Formula & Space group & Case & Method & Remark & Result & expt. \\
\hline
NbRhSb (101) & Pnma & - & r2SCAN+rVV10 & - & E_surf 1.48 J m⁻² & - \\
Sr in Al24Ga12N36 & - & - & VASP (PBE) & - & defect level position above E_v 0.8873 eV; log₁₀ of the hole capture rate constant -7.56 cm³/s; temperature of the DLTS peak maximum 428 K; radiative electron capture coefficient 0.172 10⁻¹³ cm³/s & - \\
CaSb2O6 & R3 & no spin & r2SCAN & - & atomic volume 14.5 A^3/atom & CaSb2O6 (P-31m): volume 13.27 Å³/atom (294 K, diffraction) \\
polar HfO2 with an O_3c vacancy next to Al (Δμ(O) = −3 eV) & - & - & our DFT code (r2SCAN, Freysoldt) & Fermi level 2 eV below the conduction edge & formation energy (E_form) 3.28 eV & - \\
ZrGaSi & Cmcm & no spin & r2SCAN & - & atomic volume 17.4 A^3/atom & - \\
SrMo2As2 & I4/mmm & - & r2SCAN & - & total magnetic moment per atom 0.00 μB per atom & - \\
MgAl2Se4 & R-3m & - & r2SCAN+rVV10 & - & E_f -1.13 eV/atom & - \\
B-doped Si (10^20.63 cm⁻³) grown at 900 °C & - & - & our DFT code (r2SCAN) & - & decimal logarithm of the hole number density per cubic centimetre 20.63; solid solubility as log10(atoms/cm³) 19.62; chemical-potential supersaturation 0.490 eV & - \\
CAN-structured SiO2 molecular sieve under 3 bar at 355 K & - & - & PBE-D3(BJ) & - & framework energy relative to the quartz phase 10.4 kJ/mol per T & - \\
oxygen-bridged silicon dimer with HS– (left) and –CN (right) terminations at a strain of +0.5% & - & - & VASP (PBE, initial state) & - & N(1s) core-electron binding energy shift -0.79 eV; ΔE_B(Si 2p) of the left atom 0.49 eV & - \\
ZnTe incorporating 10% CdTe and 10^17.05 phosphorus atoms per cm³, grown at 750 °C with anion share 0.4 under a hydrogen pressure of 10^0 bar and subsequently heat-treated at 400 °C & - & - & our DFT code (r2SCAN) & in holes, at the solubility limit & log10 of the doping limit in cm⁻³ 19.86 & - \\
LiIrSe2 & P-3m1 & face: (0 0 1) & r2SCAN+rVV10 & - & area fraction of {0001} facets in the Wulff shape 24 % & - \\